DFT results

Li3SbO4 in I4/mmm, No. 139, (001) in-plane biaxial strain of +0.8%
functional: PET-OMAD-S (machine-learned potential)
volume: 9.3 Å³/atom
observed: unstrained Li3SbO4 (P2/c): volume 9.49 Å³/atom (293 K, diffraction)